compound; symmetry; system; functional; remark; result; experimental value
ZnAlPTe; R3m, #160; -; hybrid DFT (HSE06); -; calculated minimum vertical band gap 2.005 eV; -
CaGe4O9; C2, #5; -1% biaxial strain in the (010) plane; DFT (PBEsol); -; "softest optical mode frequency at q = 0 (negative if unstable) 96.43 cm^-1; mean clamped-ion dielectric constant 3.583; n_avg (long-wavelength limit, mean over directions) 1.893"; -
GaAlNAs; P3m1, #156; -; DFT (r2SCAN); -; mean atomic volume 17 Å³ per atom; -
Zn2AlBiO6; R3; -1% biaxial strain in the (11-20) plane; DFT (r2SCAN); -; "strain-induced change in total energy 1.886 meV/atom; ⟨σ_∥⟩ (tension positive) -2.843 GPa"; -
CaIr2Al3; P4/mmm, #123; -; HISS; -; "electronic DOS in a window of about ±0.2 eV centered on the Fermi energy 0.167 states/eV per atom; G_H 98.67 GPa; isotropic Young's modulus in the Voigt–Reuss–Hill (VRH) scheme 237.4 GPa; stiffness matrix element C11 316.6 GPa; stiffness matrix element C12 55.36 GPa; stiffness matrix element C13 68.61 GPa"; -
fct CoPt; -; -; MEAM (force field); -; softest optical mode frequency at q = 0 (negative if unstable) 176.8 cm^-1; -
Sn6Se5Te; C2/m, #12; on the lattice of Pb6Se5Te; HISS+SOC; doubtful: the gap is so narrow that the bands may be crossed or inverted; calculated minimum vertical band gap 0.131 eV; -
TaRuPtCu; Pmmm, #47; -; hybrid DFT (HSE06); -; ΔH_f -0.5 eV per atom; -
CaLaNi2Si4; Amm2, #38; +3% biaxial strain in the (100) plane, other dimensions held; DFT (r2SCAN); -; "electronic DOS in a window of about ±0.2 eV centered on the Fermi energy 0.407 states/eV per atom; strain-induced change in total energy 22.20 meV/atom; ⟨σ_∥⟩ (tension positive) 6.345 GPa"; -
LaAg3Au; Imm2; -; mBEEF; -; mean atomic volume 22 Å³ per atom; -
Co2GaAl; Fm-3m, #225; -; DFT (PBEsol); -; mean atomic volume 11 Å³ per atom; -
MgCd3Zn2S6; P3m1, #156; -; DFT (r2SCAN); -; hole effective mass m_h* harmonically averaged over directions 0.563 m₀; -
Ba3SrHf2S8; C2, #5; -; hybrid DFT (HSE06); without LO-TO splitting; top zone-centre optical mode 390 cm^-1; -
MgZnO2; P4/mmm, #123; -1.5% uniaxial strain along [110]; hybrid DFT (HSE06); -; calculated minimum vertical band gap 4.565 eV; MgZnO2 (alloy, P63mc): band gap 4.5 eV (film)
Al4Te3S; Cm; -; HSE06+D3(BJ); -; "hole effective mass m_h* harmonically averaged over directions 0.396 m₀; G_H 18.92 GPa; isotropic Young's modulus in the Voigt–Reuss–Hill (VRH) scheme 47.11 GPa; highest Γ-point phonon frequency of the simulation cell 470.1 cm^-1; alloy formation enthalpy from the P-3m1 parent compounds AlTe and AlS 41.69 meV/atom; Hill-averaged Poisson ratio 0.245"; -
Zr4InC2Se; P-6m2, #187; -; DFT-LDA; -; mean atomic volume 17 Å³ per atom; -
TiTaInC; P-6m2; -; BLYP; -; mean atomic volume 16 Å³ per atom; -
HfPdAuGa; F-43m, #216; -; DFT-LDA; -; calculated E_gap 0.0 eV; -
AgSn2; Pnnm; -; hybrid DFT (HSE06); -; electronic DOS in a window of about ±0.2 eV centered on the Fermi energy 0.338 states/eV per atom; -
Cd3TiRh4; P4/mmm, #123; -; hybrid DFT (HSE06); -; calculated E_gap 0.0 eV; -
CaFe2O4-type strontium indium oxide; -; +1.2% uniaxial strain along [001]; MGGAC; -; calculated minimum vertical band gap 2.998 eV; unstrained SrIn2O4 (tunnel structure, Pnma): band gap 3.6 eV
RbK2ReO4; I-4, #82; at 15 GPa; evGW@r²SCAN; -; calculated minimum vertical band gap 5.722 eV; -
IrGe; P213; -; DFT (PBEsol); -; "Hill-averaged Poisson ratio 0.382; polycrystalline longitudinal elastic wave velocity v_l 4.481 km s⁻¹; transverse wave speed c_T in a polycrystalline solid 1.960 km s⁻¹; elastic Debye temperature θ_D 270.9 K"; IrGe (Pnma): Debye temperature 160 K (polycrystal, calorimetric, T^3 term of normal-state low-temperature heat capacity)
CsMg4PAs2; P4/mmm, #123; at 4.5 GPa; hybrid DFT (HSE06); -; calculated minimum vertical band gap 1.575 eV; -